DFT results

r2SCAN+D3(BJ)-ATM predicts that Sr6Te2S3Se (space group C2) (remark: doubtful) has an electron effective mass of 0.40 m_e.

r2SCAN+D3(BJ) predicts that AlZn3GaSe6 (space group R3m) (on the lattice of ScZn3GaSe6) (remark: without LO-TO splitting) has a highest zone-center phonon of 340 cm-1.

r2SCAN predicts that MgZr3Pt2AuAl2 (space group Amm2) has a formation energy of -0.88 eV/atom.

MACE-MPA-0 (machine-learned potential) gives Au2NiSn (space group P4/mmm) a bulk modulus of 112 GPa.

r2SCAN predicts that AlGa2PAs2 (space group I-4m2) (+3% uniaxial strain along [100], other dimensions held) has a lowest optical phonon at the zone centre (negative if imaginary) of 88.98 cm⁻¹, a mean electronic relative permittivity of 9.900 and a long-wavelength refractive index (mean over directions) of 3.147.

TASK predicts that TaWS3Te (space group P3m1) (+2% [1-100] uniaxial strain) has a density of states within about 0.2 eV of the Fermi level of 0.400 states/eV per atom.

PET-OMAD-S (machine-learned potential) gives zinc-blende SnC (space group F-43m) a transverse speed of sound in a polycrystal of 3.433 km/s and an elastic Debye temperature of 450.4 K.

EAM (force field) gives TaNi5 (space group Cmmm) (remark: without LO-TO splitting) a highest zone-center phonon of 302 cm-1.

optB86b-vdW gives Al4BP5 (space group R3m) a computed band gap of 1.15 eV.

PBEsol gives 2H-carborundum ([11-20], [1-100] shear strain component = +2.4%) an energy relative to the unstrained cell of 3.653 meV/atom and a shear stress of 4.717 GPa.

LDA predicts that Zr4Ag3In (space group P4/mmm) has a density of states within about 0.2 eV of the Fermi level of 0.917 states/eV per atom.

HSE06+BSE predicts that B1 burnt lime ((111)-plane biaxial strain: -1%) has a binding energy of the lowest direct exciton of 0.501 eV and a refractive index at 589 nm with excitons of 2.058. Experimentally, unstrained CaO (lime, rock-salt, Fm-3m) has a refractive index of 1.833 (at 656 nm).

r2SCAN predicts that Hf2V3Co (space group R-3m) (-1% [11-20] uniaxial strain) has a volume of 15.4 Å³/atom.

r2SCAN gives silver aluminium oxide (AgAlO2) (space group Pna2_1) ((001)-plane biaxial strain: -1.2%) (remark: without LO-TO splitting) a highest zone-center phonon of 876 cm-1. Experimentally, unstrained AgAlO2 (3-layer polytype, R-3m) has a highest zone-centre phonon of 711 cm⁻¹ (powder, Raman).

MACE-MPA-0+D3(BJ) (machine-learned potential) predicts that HfSn3S3Se5 (space group P3m1) has a formation energy of -0.72 eV/atom.

SCAN gives ZrAuAl (space group F-43m) a computed band gap of 0.69 eV.